| Crystal | Symmetry | Case | Method | Remark | Result | measured |
|---|---|---|---|---|---|---|
| HfSnO₄ | Cmmm, no. 65 | - | DD-r2SCANH | - | computed band gap 5.04 eV | - |
| Al₂Ga₂SnSb₂Te | C2, no. 5 | - | PET-OMAD-S (machine-learned potential) | - | shear modulus (Hill average) 24.66 GPa; Young's modulus (Hill average) 62.56 GPa; highest zone-centre vibration of the computed cell 320.4 cm⁻¹; energy of mixing from Ga4SnSb2Te and Al4SnSb2Te in the I-42m structure 1.339 meV/atom; Poisson's ratio (Hill average) 0.269; longitudinal speed of sound in a polycrystal 4.009 km/s | - |
| CdGa₂S₃Se | P1, no. 1 | - | r2SCANh | - | computed smallest direct gap 3.083 eV | - |
| V₂Ru₃Zn | P4/mmm, no. 123 | - | HSE06 | - | bulk modulus 243 GPa | - |
| RuOF | P3m1, no. 156 | - | r2SCAN+rVV10 | - | net moment 0.33 μB per atom | - |
| WMo₂S₅Te | P3m1, no. 156 | - | r2SCAN+D3(BJ) | - | lowest optical phonon at the zone centre (negative if imaginary) 22.55 cm⁻¹ | - |
| Y₂TaNbO₈ | P2, no. 3 | - | PBEsol | - | hole mass (harmonic mean over directions) 1.759 m_e; shear modulus (Hill average) 72.26 GPa; Young's modulus (Hill average) 188.4 GPa; highest zone-centre vibration of the computed cell 797.5 cm⁻¹; energy of mixing from YTaO4 and YNbO4 in the P2/c structure 0.153 meV/atom; Poisson's ratio (Hill average) 0.304 | - |
| Pd₃SnSe₅ | R3, no. 146 | - | MACE-MPA-0 (machine-learned potential) | - | shear modulus (Hill average) 20.09 GPa; Young's modulus (Hill average) 53.96 GPa; elastic constant C11 92.66 GPa; elastic constant C12 43.83 GPa; elastic constant C13 43.53 GPa; elastic constant C33 72.62 GPa | - |
| MgCdHg₃S₅ | R3m, no. 160 | -4.5% biaxial strain in the (10-10) plane | r2SCAN | - | strain normal to the (10-10) plane 5.175 % | - |
| CSi₁₁ | P4̄m2, no. 115 | - | HSEsol | - | computed band gap 0.37 eV | - |
| YSeF | P6̄m2, no. 187 | - | DD-RSH-CAM | - | computed band gap 2.65 eV | - |
| SnCu | P6/mmm, no. 191 | - | r2SCAN | - | volume 19.2 Å³ per atom | SnCu (P63/mmc): volume = 19.33 Å³/atom (diffraction) |
| InGeGaSe₃ | Fmm2, no. 42 | - | HSE06 | - | density of states within about 0.4 eV of the Fermi level 0.269 states/eV per atom | - |
| HgMoO₄ | C2/c, no. 15 | - | r2SCAN+D3(BJ)-ATM | - | energy of formation -1.59 eV per atom | - |
| Y₂CuAu | Fm3̄m, no. 225 | - | PBEsol | - | lowest optical phonon at the zone centre (negative if imaginary) 60.86 cm⁻¹ | - |
| BeHg4STe4 | Imm2 | - | SOGGA | - | volume 29.4 Å³ per atom | - |
| HfZrGe₂ | R3̄m, no. 166 | - | PET-MAD-S 1.6 (machine-learned potential) | - | bulk modulus 116 GPa | - |
| CdZnS2 | R3m | -2.4% uniaxial strain along [0001] | PBEsol | - | energy relative to the unstrained cell 3.871 meV/atom; uniaxial stress, positive in tension -2.210 GPa | - |
| WP₂ | C2/m, no. 12 | - | r2SCAN | - | density 9.252 g/cm³; mean distance to the nearest neighbour 2.384 Å; lattice constant a 8.481 Å; lattice constant b 3.192 Å; lattice constant c 7.472 Å; β of the conventional cell 119.3 ° | density = 9.3 g/cm³ (α), a = 8.49, b = 3.162, c = 7.456 Å (alpha, monoclinic OsGe2-type, single crystal, single-crystal X-ray diffraction, on the paper's own axes) |
| VCo3Al2 | P4/mmm | +1.2% uniaxial strain along [001] | r2SCAN | doubtful: the cells may be in different spin or electronic states, so their differences needn't come from the stated change; without LO-TO splitting | top optical phonon 378 cm⁻¹ | - |
| PbGeAs2 | I-42d | - | PBEsol | without LO-TO splitting | top optical phonon 265 cm⁻¹ | - |
| LiYSe₂ | R3̄m, no. 166 | - | PBEsol | doubtful | mean lattice thermal conductivity at 300 K 2.413 W/(m K); lattice thermal conductivity across the c axis at 300 K 3.010 W/(m K); mean lattice thermal conductivity at 300 K with a single isotope of each element 2.446 W/(m K) | - |
| In3AlGaSb5 | Cm | - | r2SCAN | - | volume 32.6 Å³ per atom | - |
| TiSi3O8 | Cmmm | - | PBEsol | - | bulk modulus 273 GPa | - |
| zinc-blende ZnO | - | -1.6% uniaxial strain along [110] | HSE06 | - | density 5.692 g/cm³; mean distance to the nearest neighbour 1.975 Å; shortest distance from O to its first shell of neighbours 1.975 Å; longest distance from O to its first shell of neighbours 1.977 Å; mean transverse strain 0.554 % | unstrained ZnO (zincite, P63mc): density = 5.675 g/cm³ (298 K, theoretical, from X-ray diffraction) |
| Hf₂PdIn | P4/mmm, no. 123 | - | HSE06 | - | density of states within about 0.2 eV of the Fermi level 0.608 states/eV per atom; mean Fermi velocity 4.454 10⁵ m/s; shear modulus (Hill average) 38.04 GPa; Young's modulus (Hill average) 103.2 GPa; elastic constant C11 140.7 GPa; elastic constant C12 106.9 GPa | - |
| CaSr₃S₄ | P4/mmm, no. 123 | +3% biaxial strain in the (100) plane | PBEsol | - | energy relative to the unstrained cell 15.11 meV/atom; mean in-plane stress, positive in tension 3.025 GPa | - |
| RbCl₂ | I4/mmm, no. 139 | - | r2SCAN+D3(BJ)-ATM | - | volume 34.0 Å³ per atom | - |
| BaRhCoP₂ | I4̄m2, no. 119 | - | PET-OMat-S (machine-learned potential) | - | lowest optical phonon at the zone centre (negative if imaginary) 83.62 cm⁻¹ | - |
| BaPd2Al | Pmmn | - | HSE06 | doubtful | density of states within about 0.2 eV of the Fermi level 0.317 states/eV per atom | - |
| Pb₂ScTaO₆ | P4/mmm, no. 123 | - | HSE06 | - | density 9.118 g/cm³; mean distance to the nearest neighbour 2.139 Å; lattice constant a 4.048 Å; lattice constant c 8.184 Å; mean distance from the Sc site to its 6 nearest neighbours 2.062 Å | - |
| TiNi₂Si | P6₃/mmc, no. 194 | on the lattice of ScNi2Si | HSE06 | - | computed band gap 0.00 eV | - |